1. rocksalt mercury telluride (Fm-3m): PBE average volume per atom 29 Å3/atom; vs measured: HgTe (F-43m): volume 34.01 Å³/atom (diffraction)
2. Al2SeS (P3m1): r2SCAN+D3(BJ) harmonic mean of the directional hole effective masses 0.599 mₑ
3. Cd2SSe, two-dimensional structure: HSE06 VBM depth below vacuum 5.4 eV
4. MnIr2Au (Pmm2): PBE (remark: not the ground state) average volume per atom 15 Å3/atom